crystal; symmetry; system; functional; remark; E_f [eV per atom]; expt.
α-Mg3Bi2; P-3m1; -; DFT-r2SCAN; -; -0.31; formation enthalpy -36.5 kcal/mol
PbMgSSe; R3m; -; PET-MAD-S 1.6 (machine-learned potential); doubtful: it includes the strain energy of another functional's geometry; -0.98; -
BaCaTi2O6; P4mm, no. 99; -; WC; doubtful: it includes the strain energy of another functional's geometry; -3.41; -
H2O; P42nm, no. 102; -; rev-vdW-DF2; -; -1.03; H2O (ice, P63/mmc): formation enthalpy -70.4 kcal/mol (273 K, at 0 C, from gaseous H2 and O2)
WSeTe; P63mc, no. 186; -; rev-vdW-DF2; -; -0.28; -
Sn3Ge2SiN8; Pm, no. 6; -; PET-OMat-S (machine-learned potential); -; -0.03; -
Fe2Co2Ni; I4mm, no. 107; -; MACE-MPA-0 (machine-learned potential); -; 0.05; -
L12 Pt3Fe; Pm-3m, no. 221; -; PW91; -; -0.22; formation enthalpy -82.78 kJ/mol (high-temperature direct synthesis calorimetry)
ordered Sn0.5Ge0.5O; -; 2D slab; MS2; doubtful: it includes the strain energy of another functional's geometry; -1.13; -
HfTiO4; Pc; -; DFT-PBEsol; -; -3.41; HfTiO4 (orthorhombic alpha-PbO2 type, disordered, Pbcn): formation enthalpy -2034 kJ/mol, or -3.513 eV/atom (powder, 298 K, oxide-melt solution calorimetry with tabulated oxide enthalpies)
Ge2InSbTe5; P-3m1; -; rev-vdW-DF2; -; -0.14; -
2H-GaAs; -; -; DFT (LDA); -; -0.32; GaAs (zincblende, F-43m): formation enthalpy -74.1 kJ/mol (298.15 K)
GaAlAs2; Cm; Cm order; PBE+D3(BJ); doubtful: it includes the strain energy of another functional's geometry; -0.35; -
Pb3Se2Te; C2/m, no. 12; C2/m ordering; rev-vdW-DF2; doubtful: it includes the strain energy of another functional's geometry; -0.51; -
TiZr2S4Se2; -; 2D slab; DFT-r2SCAN; doubtful: it includes the strain energy of another functional's geometry; -1.62; -
TaMoS2Te2; P3m1, no. 156; -; rev-vdW-DF2; -; -0.65; -
yellow-phase CsPbI3; -; -; PET-MAD-S 1.6 (machine-learned potential); -; -1.36; formation enthalpy -538.9 kJ/mol (solution calorimetry in DMSO)
Sr2TiNbO6; P4/mmm; -; DFT-PBE; -; -3.03; -
CdHgZnSe3; P3m1, no. 156; -; PBE+D3(BJ); -; -0.43; -
Zr3Co3Ge2Si; P-6, no. 174; -; DFT-r2SCAN; doubtful: it includes the strain energy of another functional's geometry; -0.66; -
CoNiCu; Fmm2; -; DFT-PBE; -; 0.13; -
B3NPAs; P3m1, no. 156; -; PET-MAD-S 1.6 (machine-learned potential); -; -0.10; -
AlB3N2As2; P3m1, no. 156; -; r2SCAN+rVV10; -; 0.16; -
Ge3Si2C; P3m1; -; AM05; -; 0.41; -
AlSi2TaO8; I-4m2; -; SevenNet-l3i5 (machine-learned potential); -; -2.70; -
ZnSe; P63/mmc, no. 194; -; PBE+D3(BJ); -; -0.41; ZnSe (F-43m): formation enthalpy -38 kcal/mol (298 K)
Hg2Zn2S3Se; P3m1, no. 156; -; DFT-r2SCAN; doubtful: it includes the strain energy of another functional's geometry; -0.57; -
La2Ag3Pd3Al4; Amm2, no. 38; -; DFT-PBE; -; -0.61; -
LiBiO3; R-3c, no. 167; -; DFT-PBE; -; -1.18; -
HfTa2C3; P21/m, no. 11; -; DFT-PBEsol; -; -0.83; -
HfSi2; P6/mmm, no. 191; -; DFT-PBEsol; -; -0.24; -
Cu2Al2S3Se; C2; -; DFT-PBEsol; -; -0.78; -